First-principles data

DFT (PBEsol) gives rhombohedral PdCoOSe (space group R3m, #160) (+1.5% uniaxial strain along [0001]) an average transverse strain of -0.716 %.
rev-vdW-DF2 gives orthorhombic InB₅As₆ (space group Amm2, #38) a heat of formation of 0.59 eV per atom.
DFT (PBE) predicts that tetragonal MnFeNi₆ (space group P4/mmm, #123) (+2% biaxial strain in the (001) plane) has a V/N of 11.4 Å³ per atom.
DFT (PBEsol) gives monoclinic In₂GaN₃ (space group Pm, #6) (-2.4% uniaxial strain along [010]) a V/N of 13.9 Å³ per atom.
DFT (PBE) gives monoclinic MnSiCO (space group Cm, #8) a net spin moment of 0.00 μB per atom.
SCAN gives α-LiFeO2-type lithium indate a hole effective mass (harmonic mean over directions) of 0.946 m_e.
DFT-LDA predicts that trigonal Ti₄In₂CN (space group P3̄m1, #164) has a density of electronic states g(E) within roughly 0.2 eV on either side of the Fermi level of 0.401 states/eV per atom.
DFT-LDA gives orthorhombic ordered Zr₀.₇₅Ti₀.₂₅N (space group Pmmm, #47) (-0.8% biaxial strain in the (010) plane) a density of electronic states g(E) within roughly 0.2 eV on either side of the Fermi level of 0.369 states/eV per atom.
MACE-MPA-0 (machine-learned potential) gives orthorhombic ordered Zr₀.₅Ti₀.₅Ge (space group Pmma, #51) (-1% biaxial strain in the (001) plane) (remark: doubtful) a total energy per atom referenced to zero strain of 3.514 meV atom⁻¹ and a ⟨σ∥⟩ (tension positive) of -3.256 GPa.
rigid-ion Morse (force field) predicts that triclinic SnGeSi₂O₈ (space group P1, #1) (+0.5% biaxial strain in the (001) plane) has a V/N of 16.9 Å³ per atom.
DFT-LDA predicts that InGa4P4Sb (space group R3m) (+1% uniaxial strain along [0001], other dimensions held) has a total energy per atom referenced to zero strain of 1.060 meV atom⁻¹ and a uniaxial stress (tension positive) of 1.480 GPa.
DFT (PBEsol) predicts that CsCl-type iron rhodium (-3% biaxial strain in the (001) plane) has a density of electronic states g(E) within roughly 0.2 eV on either side of the Fermi level of 1.151 states/eV per atom, a Fermi velocity averaged over the Fermi surface of 2.907 10⁵ m/s, a spin polarisation in the vicinity of the Fermi level of -60.23 %, a maximum site-projected spin moment of 3.100 Bohr magnetons, a total energy per atom referenced to zero strain of 15.28 meV atom⁻¹ and a ⟨σ∥⟩ (tension positive) of -4.991 GPa. As measured, unstrained FeRh (CsCl type, Pm-3m) has an ordered moment of 3.2 μB (for Fe, ferromagnetic phase, neutron diffraction).
DFT (PBEsol) predicts that orthorhombic ordered Ge₁.₅Si₁.₅C (space group Pmm2, #25) has a V/N of 15.6 Å³ per atom.
DFT (PBEsol) predicts that NiAs-type IrSn (space group P6₃/mmc, #194) has an in-plane ρ0 × λ (⊥ c) of 9.891 10⁻¹⁶ Ω m² and a ρ × λ parallel to the c axis of 14.73 10⁻¹⁶ Ω m².
PET-OMat-S (machine-learned potential) gives rock-salt CrN (space group Fm-3m) (remark: not the ground state) a Hill shear modulus of 136.0 GPa, a polycrystalline Young's modulus (Hill) of 332.6 GPa, a single-crystal elastic constant C11 of 452.0 GPa, a single-crystal elastic constant C12 of 73.58 GPa, a single-crystal elastic constant C44 of 108.8 GPa and a Poisson's ratio from the Hill-averaged bulk and shear moduli of 0.223. When it is measured, the Young's modulus is 400 GPa (298 K). When CrN (Fm-3m) is measured, the C11 is 540 GPa (film, X-ray diffraction strain analysis of a polycrystalline coating) and the Poisson's ratio is 0.22 (film).
DFT-LDA predicts that cubic perovskite lanthanum aluminum oxide has a V/N of 10.5 Å³ per atom. Measurements on it find a volume of 11.08 Å³/atom (diffraction).
DFT (PBE) gives a nanosheet of GST-124 (+2% biaxial strain in its plane) (remark: doubtful) a CBM depth below vacuum of 4.55 eV.
r2SCAN meta-GGA gives a sheet of Bi2S3 an ionisation energy of 6.15 eV.
RPBE predicts that hexagonal Zr₂P (space group P6̄2m, #189) has a heat of formation of -1.04 eV per atom.
revTPSS predicts that hexagonal PdCoNi (space group P6̄m2, #187) has a calculated energy gap of 0.00 eV.
DFT (PBE) predicts that Al4N3F3 (space group C2) (+2% biaxial strain in the (001) plane, other dimensions held) has an average electron effective mass of 0.33 m_e.
AM05 predicts that hexagonal ordered Sr₀.₅Ca₀.₅Pt₅ (space group P6/mmm, #191) has a density of electronic states g(E) within roughly 0.4 eV on either side of the Fermi level of 0.722 states/eV per atom.
GFN1-xTB (tight binding) gives GeSn2 (space group P-3m1) (at 1.5 GPa) a V/N of 29.5 Å³ per atom.
DFT (PBE) gives Ba2ZrTiO6 (space group Amm2) (+2% biaxial strain in the (100) plane, other dimensions held) a total energy per atom referenced to zero strain of 8.547 meV atom⁻¹ and a ⟨σ∥⟩ (tension positive) of 4.447 GPa.